Simulation summary

At the HISS level, BaIn2O4 (P21/c) (r²SCAN-relaxed geometry) shows a computed smallest direct band-gap energy E_g,dir of 3.55 eV. In experiments on it, the band gap is 2.8 eV (monoclinic, powder, diffuse reflectance).